CdSr₂Se₃ [Immm, no. 71] by r²SCAN0 => calculated minimum vertical band gap 3.321 eV
α-boron [R3̄m, no. 166], +0.75% [112̄0] uniaxial strain by LDA => calculated minimum vertical band gap 1.919 eV; vs experiment: B (amorphous): smallest direct gap 2.08 eV (298 K, onset of direct absorption, tentative assignment, 0.37 um film, optical absorption)
MgSe (magnesium selenide) [P4₂/mnm, no. 136], +1.6% isotropic strain within the (100) plane by M06 => calculated minimum vertical band gap 4.334 eV; vs experiment: unstrained MgSe (zincblende, F-43m): band gap 4.0 eV
tetragonal SiS2 [I-42d], +0.8% biaxial strain in the (100) plane by sX-LDA => calculated minimum vertical band gap 3.923 eV
LiNbO3-type magnesium titanate [R3c, no. 161], uniaxial strain ∥ [0001]: -1.5%, transverse dimensions constant by r2SCAN => calculated minimum vertical band gap 4.019 eV; vs experiment: unstrained MgTiO3 (R-3): band gap 3.7 eV (298 K)
IrHfLiGe [F4̄3m, no. 216], +3% shear deformation between [001] and [110] by PBEsol => calculated minimum vertical band gap 1.449 eV
RbKBr2F2 [Cmcm], -1.5% biaxial strain in the (100) plane by HISS => calculated minimum vertical band gap 4.278 eV
Al₂BP₃ [P3m1, no. 156], 1.5 GPa by PBE0 => calculated minimum vertical band gap 2.844 eV
2H delafossite copper aluminum oxide, +0.8% isotropic strain within the (101̄0) plane by MGGAC => calculated minimum vertical band gap 2.767 eV
BeLiP [P4/nmm, no. 129], uniaxial strain ∥ [001]: +1.5%, transverse dimensions constant by PBEsol+D3(BJ) => calculated minimum vertical band gap 1.556 eV
BaNb₂O₆ (barium metaniobate) [C2/m, no. 12], -2.4% [001] uniaxial strain by HSE06 => calculated minimum vertical band gap 5.145 eV, strain-induced change in total energy 3.797 meV/atom, uniaxial stress (tension positive) -3.345 GPa; vs experiment: unstrained BaNb2O6 (C2221): band gap 3.77 eV (powder, diffuse reflectance)
HgPbS₂ [P3̄m1, no. 164] by HSE06 => calculated minimum vertical band gap 1.306 eV
ordered Sr₀.₅Ca₀.₅ZnCl₄ [I4̄, no. 82], +3.6% shear deformation between [001] and [110] by HSE06 => calculated minimum vertical band gap 5.939 eV
Na2Ti2O5 [C2/m] by HSE06 => calculated minimum vertical band gap 4.889 eV
SnHfO₄ [Cmmm, no. 65], ε_biax = -2.25% in the (100) plane, all other strains zero by BEEF-vdW => calculated minimum vertical band gap 2.538 eV
Mg5S4Se [I4/mmm] by HISS => calculated minimum vertical band gap 4.249 eV, hole effective mass (harmonic mean over directions) 0.488 m_0